Calculated properties

NiAs-type NiTe (P63/mmc); SevenNet-0 (machine-learned potential); volume 18.5 Å³ per atom; vs lab value: volume 18.15 Å³/atom (diffraction)
ZrVRu2 intermetallic (P4/mmm, tetragonal); SCAN+rVV10; volume 15.1 Å³ per atom
Al2AsSb (R3m, rhombohedral); LDA; volume 25.3 Å³ per atom
spinel In2CdO4, uniaxially strained by +0.5% along [001]; r²SCAN; volume 13.9 Å³ per atom; vs lab value: unstrained In2CdO4 (Fd-3m): volume 13.75 Å³/atom (diffraction)
Y2NBr3 (C2/m); PET-OMAD-S (machine-learned potential); volume 26.1 Å³ per atom
beta-HfNBr (R-3m); SCAN+rVV10; volume 18.1 Å³ per atom; vs lab value: HfNBr (Pmmn): volume 21.12 Å³/atom (diffraction)
Cd4SbAsCl2 (I-4); HSE06; volume 31.7 Å³ per atom
La4Rh4AgAu intermetallic (C2/m, monoclinic); r²SCAN; volume 23.4 Å³ per atom
RuPSe (P21/c), at 12 GPa; rev-vdW-DF2; volume 15.7 Å³ per atom
Y3Ru2Cu intermetallic (P4/mmm, tetragonal); PET-OMat-S (machine-learned potential); volume 20.2 Å³ per atom
NiAs-type TiSe (P63/mmc), +2% biaxial strain in the (11-20) plane; LDA; volume 16.5 Å³ per atom; vs lab value: unstrained TiSe (P63/mmc): volume 17.06 Å³/atom (diffraction)
AlB2P2As (Imm2, orthorhombic), +0.5% equibiaxial strain in (100); r²SCAN; volume 15.1 Å³ per atom
IrNi7 (Fm-3m); HSE06; volume 11.7 Å³ per atom
Zr8Pt2AgAu intermetallic (I4/mmm, tetragonal); HSE06; volume 20.6 Å³ per atom
1T-NbTe2 (P-3m1); HSE06+D3(BJ); volume 23.9 Å³ per atom; vs lab value: NbTe2 (C2/m): volume 26.20 Å³/atom (diffraction)
cesium rubidium iodide (CsRb2I3) (P-3m1, trigonal); N12; volume 53.9 Å³ per atom
ScBiO3 (Cc), -1.5% biaxial strain in the (001) plane; PET-OMAD-S (machine-learned potential); volume 13.2 Å³ per atom; vs lab value: unstrained ScBiO3 (C2): volume 13.73 Å³/atom (diffraction)
Ta2Hf2CN3 (Pmmm, orthorhombic); PBEsol; volume 11.1 Å³ per atom
Ta4Nb4MnFe intermetallic (Cmmm, orthorhombic); HSE06; volume 16.3 Å³ per atom
Ti5VNiPd intermetallic (Pmm2, orthorhombic); r²SCAN; volume 15.0 Å³ per atom
gold indium palladium antimonide (AuIn2Pd2Sb) (R-3m, rhombohedral); PBEsol; volume 20.0 Å³ per atom
VIrSi (F-43m); HSE06; volume 15.4 Å³ per atom
zirconium molybdenum silicide (Zr2MoSi6) (C222, orthorhombic); r²SCAN; volume 15.4 Å³ per atom
indium thallium sulfide (InTlS2) (I4/mcm, tetragonal); PBEsol; volume 25.2 Å³ per atom; vs lab value: InTlS2 (P63/mmc): volume 23.63 Å³/atom (diffraction)
MgGdCu2 intermetallic (Fm-3m, cubic); PBEsol; volume 17.9 Å³ per atom
Ti2TaSiC4 (P3m1, trigonal); HSEsol; volume 12.4 Å³ per atom
GeHf2C3 (P3m1, trigonal); r²SCAN; volume 14.6 Å³ per atom
cesium rubidium sodium phosphide (CsRb3Na2P2) (P3m1, trigonal); PBEsol; volume 34.0 Å³ per atom
HfTiMoNi intermetallic (F-43m, cubic); MS1; volume 15.6 Å³ per atom
In2Mg intermetallic (I4/mcm, tetragonal); SevenNet-l3i5 (machine-learned potential); volume 25.6 Å³ per atom
ZrOHI (R-3m, rhombohedral), P = 4 GPa; rVV10; volume 15.4 Å³ per atom
barium titanium sulfide (BaTiS3) (Cmmm, orthorhombic); HSE06; volume 22.5 Å³ per atom; vs lab value: BaTiS3 (P63/mmc): volume 22.92 Å³/atom (diffraction)